Calculations on YMn2SiP in I4mm with DFT-r2SCAN yield an atomic volume of 15.0 A^3/atom.

With MACE-MPA-0 (machine-learned potential), we obtain for intermetallic MgPd4Zn2Ga in P4/mmm a minimum optical phonon frequency ω_min at the Γ point (imaginary modes negative) of 84.39 1/cm.

Calculations on SnSi3 in R3m with DFT (LDA) yield an atomic volume of 23.1 A^3/atom.

Calculations on tungsten molybdenum nitride (WMoN2) in Amm2 with HISS yield a N(E) within ~0.2 eV of EF of 0.436 states/eV per atom.

With DFT-r2SCAN, we obtain for CuAl2-type NiTa2 in I4/mcm (ε_biax = -3% in the (001) plane) an atomic volume of 14.9 A^3/atom. When unstrained NiTa2 (I4/mcm) is measured, the volume is 15.55 Å³/atom (diffraction).

Calculations on HgCu2SiSTe2Se in Cm ([001], [010] shear strain component = +3.6%) with DFT-r2SCAN yield a minimum optical phonon frequency ω_min at the Γ point (imaginary modes negative) of 22.08 1/cm.

With DFT-HSE06, we obtain for SnZrRaBaO6 in F-43m a theoretical VBM–CBM gap of 5.77 eV.

Calculations on intermetallic Rh6ZnAgGa4 in I4/mmm with PET-OMat-S (machine-learned potential) yield a S-wave velocity of the polycrystalline material of 2.649 km s⁻¹ and a Debye temperature (elastic) of 363.5 K.

With PET-OMat-S (machine-learned potential), we obtain for Y3LaGePTe2 in Pm a bulk modulus B of 63 GPa.

With HSE12, we obtain for silver antimonide (Ag3Sb) in Pmmn an atomic volume of 19.6 A^3/atom. In experiments on Ag3Sb (Pmmn), the volume is 19.03 Å³/atom (diffraction).

With DFT-PBEsol, we obtain for Ag2HgSnS2Te2 in Fmm2 a Debye temperature (elastic) of 153.2 K.

With DFT (LDA), we obtain for intermetallic Ca2Co3Au in R-3m a N(E) within ~0.2 eV of EF of 0.956 states/eV per atom, a degree of spin polarisation around EF of -42.07 % and a maximum site-projected spin moment of 1.157 μ_B.

Calculations on LuCdNO in Pmma with r2SCAN+D4 yield a CBM effective mass of 0.26 m_0.

With DFT-PBEsol, we obtain for SnBe2SiP4 in I-4 (ε_biax = +2% in the (001) plane) (remark: without LO-TO splitting) a highest optical phonon frequency at Γ of 597 1/cm.

Calculations on Ga5InAs3Sb3 in P3m1 (ε_biax = +0.8% in the (0001) plane) with DFT-r2SCAN (remark: without LO-TO splitting) yield a highest optical phonon frequency at Γ of 252 1/cm.

With r2SCAN+D3(BJ), we obtain for Zn3CdTe2S2 in Amm2 a formation energy per atom of -0.68 eV atom⁻¹.